Computed values

## Ga$_2$Al$_4$N$_5$P [P3m1, #156], +0.75% biaxial strain in the (11-20) plane
r2SCAN+rVV10 results
volume per atom: 12.1 A^3/atom

## HfZrO$_4$ (hafnium zirconate) [I-4m2, #119], at 2.5 GPa
DFT-r2SCAN results
volume per atom: 13.9 A^3/atom

## SnGe$_2$O$_6$ [P-31m, #162]
DFT (LDA) results
volume per atom: 10.2 A^3/atom

## InGa$_4$PBi$_4$ [R3m, #160]
PET-OMat-S (machine-learned potential) results
volume per atom: 32.4 A^3/atom

## InGa3P3Sb [R3m], +1% biaxial strain in the (0001) plane
DFT-HSE06 results
volume per atom: 24.1 A^3/atom

## ScNi4Zn [F-43m]
N12 results
volume per atom: 12.4 A^3/atom

## MgY$_2$ScN [P4/mmm, #123]
vdW-DF2 results
volume per atom: 22.3 A^3/atom

## Cu$_4$As [I4/m, #87], +1.2% uniaxial strain along [110]
PET-OMAD-S (machine-learned potential) results
volume per atom: 12.4 A^3/atom

## ScNiAs [F-43m, #216], -1% biaxial strain in the (001) plane
DFT-PBEsol results
volume per atom: 15.7 A^3/atom

## WC-type molybdenum mononitride
DFT-PBEsol results
volume per atom: 9.9 A^3/atom
experimental value: MoN (P63mc): volume 10.01 Å³/atom (diffraction)

## Cd$_5$S$_3$Te$_2$ [I-4m2, #119], -1.5% uniaxial strain along [001]
DFT-r2SCAN results
volume per atom: 28.9 A^3/atom

## In$_3$AlSb$_2$Te$_6$ [C2/m, #12]
GAM results
remark: doubtful: it relaxed to a cell whose proportions differ from the given one's by over 8%
volume per atom: 35.5 A^3/atom

## PtAu$_2$Zn [P4mm, #99]
r2SCAN+rVV10 results
volume per atom: 15.8 A^3/atom

## Ca$_3$Cu$_2$Zn$_2$P$_4$ [P-3m1, #164], -4.5% uniaxial strain along [0001]
MN15 results
volume per atom: 18.2 A^3/atom
experimental value: unstrained Ca3Cu2Zn2P4 (P-3m1): volume 18.71 Å³/atom (diffraction)

## Ba$_2$TaVN$_6$ [Amm2, #38]
DFT-HSE06 results
volume per atom: 16.6 A^3/atom

## TiPd2 [I4/mmm]
MEAM (force field) results
volume per atom: 15.1 A^3/atom